DFT results

Calculations on SrGe2Br6 [P212121] with r2SCAN+rVV10 yield a density ρ of 3.84 g/cc and a cohesive energy (E_coh) of 3.25 eV atom⁻¹.
Calculations on La3Al [Pm-3m] with PBEsol with the coupling to phonons yield a linear specific heat coefficient of 33.50 mJ/(mol K²).
Calculations on LiOH [I-42d] with r2SCAN meta-GGA yield a density ρ of 1.79 g/cc and a cohesive energy (E_coh) of 3.82 eV atom⁻¹. Experimentally, LiOH (P4/nmm) has a density of 1.4 g/cm³ and a cohesive energy of 1111.1 kJ/mol (298 K).
Calculations on K₂AuNbO₄ [Amm2, no. 38] with r2SCAN meta-GGA yield a maximum thickness-shear electromechanical coupling coefficient k² of 85.0 %.
With G0W0@r2SCAN, we obtain for Ag₂Nb₄O₁₁ [Cc, no. 9] a G0W0-corrected r2SCAN minimum direct band gap of 3.77 eV and a ΔEg (direct minus fundamental, G0W0 from r²SCAN) of 0.00 eV. In experiments on Ag2Nb4O11 (R3c), the smallest direct gap is 3.3 eV (powder, UV-visible diffuse reflectance).
With r2SCAN meta-GGA, we obtain for CsScF₄ [P4/mmm, no. 123] a formation energy from the elements of -3.88 eV atom⁻¹.
With r2SCAN meta-GGA, we obtain for Y₂Po₃O₉ [C2, no. 5] a formation energy from the elements of -2.07 eV atom⁻¹.
Calculations on InTiTaO₆ [P4₂, no. 77] with r2SCAN, of the electrons alone, at long wavelengths yield an optical index n of 2.322 and a double refraction of 0.090.
With isotropic Eliashberg theory in PBEsol, we obtain for LuAu₃ [I4/mmm, no. 139] a Tc (isotropic Migdal–Eliashberg) of 0.0 K.
Calculations on NbTe₄ [P4/mcc, no. 124] with r2SCAN+rVV10 yield a mean atomic volume of 29.4 Å³ per atom. Experimentally, it has a volume of 27.67 Å³/atom (diffraction).
With HSE06 hybrid DFT, we obtain for NaAlI₄ [I4̄, no. 82] a computed band gap of 4.74 eV.
Calculations on Ca₃InS₄ [I4/mmm, no. 139] with r2SCAN+rVV10 yield a formation energy from the elements of -1.99 eV atom⁻¹.
Calculations on BaAg2SnAs [I4mm] with r2SCAN meta-GGA yield an intrinsic resistivity at 300 K of 36.4 μΩ·cm.
Calculations on LuSBr [Pmmn, no. 59] with r2SCAN+D4 (remark: without LO-TO splitting) yield a highest Γ-point phonon frequency of 327 1/cm.
With r2SCAN, of the electrons alone, at long wavelengths, we obtain for AuPO₄ [C2/c, no. 15] an optical index n of 1.966 and a double refraction of 0.271.
Calculations on HP-Bi2O3 [P31c] with r2SCAN meta-GGA yield a mean atomic volume of 16.1 Å³ per atom. In the lab, Bi2O3 (P-421c) shows a volume of 16.91 Å³/atom (diffraction).
Calculations on palmierite-type Ba₃(PO₄)₂ with r2SCAN meta-GGA yield a density ρ of 5.22 g/cc, an energy above the convex hull of competing phases of -144 meV per atom and a cohesive energy (E_coh) of 5.89 eV atom⁻¹. In experiments on Ba3(PO4)2 (R-3m), the density is 5.25 g/cm³.
With r2SCAN meta-GGA, we obtain for Sc₄N₃S [R3̄m, no. 166] a density ρ of 4.11 g/cc, an energy above the convex hull of competing phases of 27 meV per atom, a cohesive energy (E_coh) of 6.32 eV atom⁻¹ and a N(EF) of 0.16 per eV per atom.
With r2SCAN meta-GGA, we obtain for Mo2CuBe3 [Cmcm] a density ρ of 7.17 g/cc, an energy above the convex hull of competing phases of 21 meV per atom, a cohesive energy (E_coh) of 4.66 eV atom⁻¹ and a N(EF) of 0.30 per eV per atom.
Calculations on YNi3H [P63/mmc] with r2SCAN meta-GGA yield a density ρ of 7.55 g/cc, a cohesive energy (E_coh) of 4.37 eV atom⁻¹ and a N(EF) of 0.204 per eV per atom.
With r2SCAN+rVV10, we obtain for TlClO₃ [R3m, no. 160] (treated as non-magnetic) an elastic shear modulus of 13.5 GPa and a Young modulus of 35.1 GPa.
With r2SCAN+rVV10, we obtain for NdB₄ [P4/mbm, no. 127] a maximum Drude plasma frequency of 3.55 eV and an ωp,max/ωp,mid of 1.3.
With an optimally tuned hybrid (PBE-based, with a spin-orbit correction), we obtain for NaGe₂H₂(OH) [P3̄m1, no. 164] a computed smallest vertical gap minus fundamental gap at the optimally tuned hybrid level of 0.00 eV.
Calculations on SrTiO₃ [R3̄c, no. 167] with a calculation of effective masses (r2SCAN on HSE06's structure, without spin-orbit coupling) yield an average hole effective mass (r2SCAN) of 1.90 mₑ, an electron density-of-states effective mass of 2.30 mₑ, an effective electron mass mn* in the direction of lowest mass of 0.69 mₑ, an electron effective mass in the heaviest direction of 0.69 mₑ, a CB to CB+1 separation ΔE at the CBM k-point of 0.00 eV and a valence-band DOS effective mass of 6.07 mₑ. In experiments on SrTiO3 (phase not stated), the electron mass is 5.1 m_e (7.5e+19 carriers per cm³, 4.2 K, density-of-states, all ellipsoids, n-type hydrogen-reduced, magnetic susceptibility).
With r2SCAN meta-GGA, we obtain for MgNi₂Ga [Fm3̄m, no. 225] a hyperbolic bandwidth of 0.00 eV, a C* value in CIELAB colour space of 19, a color coordinate L* of 75, an a* of -1, a CIELAB yellow-blue coordinate b* of 19 and a minimum plasma energy over polarizations of 6.72 eV.
With r2SCAN+rVV10, we obtain for Mg2Al2PbC2 [P-3m1] (no spin) a density ρ of 5.31 g/cc, a cohesive energy (E_coh) of 4.37 eV atom⁻¹ and a N(EF) of 0.101 per eV per atom.
Calculations on wurtzite LiBr with r2SCAN meta-GGA yield a density ρ of 2.88 g/cc, an energy above the convex hull of competing phases of -922 meV per atom and a cohesive energy (E_coh) of 3.20 eV atom⁻¹. Experimentally, LiBr (Fm-3m) has a cohesive energy of 622.48 kJ/mol (298 K). Experimentally, LiBr (cubic, Fm-3m) has a density of 3.46 g/cm³ (298 K).
Calculations on InTaO₃ [Fd3̄m, no. 227] with r2SCAN meta-GGA yield a density ρ of 7.71 g/cc, a cohesive energy (E_coh) of 6.21 eV atom⁻¹ and a N(EF) of 0.054 per eV per atom.
With r2SCAN+rVV10, we obtain for Tl₅S₂I [P4/mbm, no. 127] an electron density-of-states effective mass of 0.26 mₑ, an effective electron mass mn* in the direction of lowest mass of 0.14 mₑ, an electron effective mass in the heaviest direction of 0.34 mₑ, a CB to CB+1 separation ΔE at the CBM k-point of 0.83 eV, a valence-band DOS effective mass of 0.57 mₑ and a lowest hole effective mass in any crystal direction of 0.26 mₑ.
Calculations on PtSe [P4₂/mmc, no. 131] with Boltzmann equation in r2SCAN yield an orientationally averaged κ_lat at 300 K from r2SCAN of 38.3 W/m-K.
Calculations on BaZnTh₂N₄ [P3̄m1, no. 164] with HSE06 hybrid DFT yield a computed Eg (direct) of 1.80 eV.
Calculations on ThReAl [Imm2, no. 44] with r2SCAN+rVV10 yield a net magnetic moment μ of 0.00 μB per atom.